{"formula": "Mn3Pt", "sg": "P4mm", "xc": "LDA", "remark": "not the ground state", "density of states within about 0.4 eV of the Fermi level [states/eV per atom]": 1.193, "largest spin moment on one atom [μB]": 0.000, "measured": "Mn3Pt (phase not stated): ordered moment = 3 μB (for Mn, 77 K, atomically ordered)"}
{"formula": "Al₂BInSb₄", "sg": "I-4", "xc": "HSE06", "remark": "doubtful", "electron effective mass [electron masses]": 0.20}
{"formula": "C₂Fe₂La", "sg": "I4/mmm", "xc": "PBEsol", "bulk modulus [GPa]": 170}
{"formula": "ordered Hf₀.₅Ti₀.₅Se₂", "sg": "C2/c", "xc": "HISS", "theoretical band gap [eV]": 0.86}
{"formula": "LaO₆SbSn", "sg": "P312", "xc": "TASK", "theoretical band gap [eV]": 4.98}
{"formula": "Hf₂S", "sg": "P6₃/mmc", "case": "+2.4% [11-20] uniaxial strain", "xc": "r2SCAN", "density of states within about 0.2 eV of the Fermi level [states/eV per atom]": 0.394, "energy relative to the unstrained cell [meV/atom]": 5.385, "uniaxial stress, positive in tension [GPa]": 3.635}
{"formula": "AgInTe₂", "sg": "I-42m", "case": "(110) plane strained biaxially by +0.5%", "xc": "HSE06", "theoretical smallest direct gap [eV]": 1.723, "measured": "unstrained AgInTe2 (I-42d): smallest direct gap = 1.12 eV (300 K, absorption)"}
{"formula": "ordered Hg₀.₃₇₅Mg₀.₆₂₅S₀.₆₂₅Se₀.₃₇₅", "sg": "P3m1", "xc": "PBEsol", "theoretical smallest direct gap [eV]": 0.288}
{"formula": "GaNiTa", "sg": "F-43m", "case": "(001) plane strained biaxially by -2%", "xc": "PET-OMat-S (machine-learned potential)", "lowest optical phonon at the zone centre (negative if imaginary) [cm⁻¹]": 189.4}
{"formula": "Au₂Ta₃", "sg": "I4/mmm", "xc": "EAM (force field)", "remark": "doubtful: it relaxed to a cell whose proportions differ from the given one's by over 8%", "elastic constant C44 [GPa]": 65.05, "Poisson's ratio (Hill average)": 0.375, "longitudinal speed of sound in a polycrystal [km/s]": 3.564, "transverse speed of sound in a polycrystal [km/s]": 1.595, "elastic Debye temperature [K]": 203.5}
{"formula": "ordered Cd₀.₂Hg₀.₈S₀.₈Se₀.₂", "sg": "R3m", "xc": "PET-MAD-S 1.6 (machine-learned potential)", "lowest optical phonon at the zone centre (negative if imaginary) [cm⁻¹]": 17.71}
{"formula": "C₂SnV₄Zn", "sg": "P-6m2", "xc": "PBEsol", "lowest optical phonon at the zone centre (negative if imaginary) [cm⁻¹]": 83.60}
{"formula": "Al₂HfMn₃", "sg": "P4/mmm", "xc": "r2SCAN+rVV10", "volume [Å³ per atom]": 15.2}
{"formula": "ordered InAs₀.₂₅Sb₀.₇₅", "sg": "Pmm2", "case": "(001) plane strained biaxially by -2%", "xc": "PBEsol", "volume [Å³ per atom]": 32.3}
{"formula": "In₃Ni₃Rh₃ScY₂", "sg": "Imm2", "case": "(010) in-plane biaxial strain of +1%, no out-of-plane cell relaxation", "xc": "r2SCAN", "density of states within about 0.4 eV of the Fermi level [states/eV per atom]": 0.647, "energy relative to the unstrained cell [meV/atom]": 3.088, "mean in-plane stress, positive in tension [GPa]": 2.773}
{"formula": "BaMg₂Sb₂", "sg": "C2/c", "xc": "PET-OMat-S+D3(BJ) (machine-learned potential)", "volume [Å³ per atom]": 30.9, "measured": "BaMg2Sb2 (P-3m1): volume = 31.92 Å³/atom (diffraction)"}
{"formula": "Mg2AgInSe4", "sg": "I-42m", "case": "at 2 GPa", "xc": "r2SCAN", "lowest optical phonon at the zone centre (negative if imaginary) [cm⁻¹]": 40.89, "mean electronic relative permittivity": 5.603, "long-wavelength refractive index (mean over directions)": 2.367}
{"formula": "GeMn₂Te₄", "sg": "I-42m", "xc": "PBEsol", "magnetic moment [μB per atom]": 0.00}
{"formula": "AgHf₂Ir", "sg": "P4/mmm", "xc": "PBEsol", "remark": "without LO-TO splitting", "highest zone-center phonon [cm⁻¹]": 177}
{"formula": "Al₂P₂Sr", "sg": "R-3m", "xc": "r2SCAN", "formation energy [eV per atom]": -0.86}
{"formula": "Br₂ClHK₄", "sg": "P2/m", "case": "(001) plane strained biaxially by +2.25%", "xc": "PBEsol", "theoretical smallest direct gap [eV]": 3.886}
{"formula": "Ag₂F₅Sc", "sg": "Immm", "case": "at 1.5 GPa", "xc": "r2SCAN", "longest distance from F to its first shell of neighbours [Å]": 2.007, "change in volume [%]": -2.632}
{"formula": "BrCl", "sg": "Cm", "xc": "HSE06+D3(BJ)", "highest zone-centre vibration of the computed cell [cm⁻¹]": 407.0}
{"formula": "ordered AlP₀.₂As₀.₆Sb₀.₂", "sg": "R3m", "xc": "GFN1-xTB (tight binding)", "lowest optical phonon at the zone centre (negative if imaginary) [cm⁻¹]": -26.83}
{"formula": "ordered CaMgSn₀.₂₅Ge₀.₇₅", "sg": "I4mm", "xc": "r2SCAN+SOC", "formation energy [eV per atom]": -0.62}
{"formula": "O₆TaVZr", "sg": "P4₂nm", "xc": "r2SCAN", "density [g/cm³]": 6.632, "mean distance to the nearest neighbour [Å]": 2.003, "lattice constant a [Å]": 4.742, "lattice constant c [Å]": 9.334, "mean distance from the Zr site to its 6 nearest neighbours [Å]": 2.098}
{"formula": "Ag₃AsSe₄", "sg": "P-43m", "case": "(111) plane strained biaxially by -1.6%", "xc": "HISS", "remark": "doubtful", "theoretical band gap [eV]": 0.77}
{"formula": "Ge₂Pb₇Sn₃", "sg": "Cm", "xc": "r2SCAN", "formation energy [eV per atom]": 0.17}
{"formula": "Bi₂CaO₆", "sg": "P-31m", "xc": "HSE06", "theoretical band gap [eV]": 2.63}
{"formula": "ordered ScSb₀.₂P₀.₈", "sg": "Immm", "case": "at the lattice parameters of Y₅SbP₄", "xc": "r2SCAN", "mean distance to the nearest neighbour [Å]": 2.808, "mean distance from the Sc site to its 6 nearest neighbours [Å]": 2.899}
{"formula": "ordered LiMg₀.₅Zn₀.₅H₃", "sg": "R3", "case": "at 12 GPa", "xc": "GW (G0W0 from PBE)", "theoretical smallest direct gap [eV]": 5.061}
{"formula": "Zn2GaAl", "sg": "C2/m", "case": "at 8 GPa", "xc": "r2SCAN", "lowest optical phonon at the zone centre (negative if imaginary) [cm⁻¹]": 86.23}